w-boron nitride (P6$_3$mc, no. 186), -0.5% (11-20) biaxial strain by LDA → theoretical minimum vertical band gap 8.171 eV [expt.: BN (hexagonal (h-BN), P63/mmc): smallest direct gap 6.45 eV (film, doped, 300 K, photocurrent excitation spectroscopy)]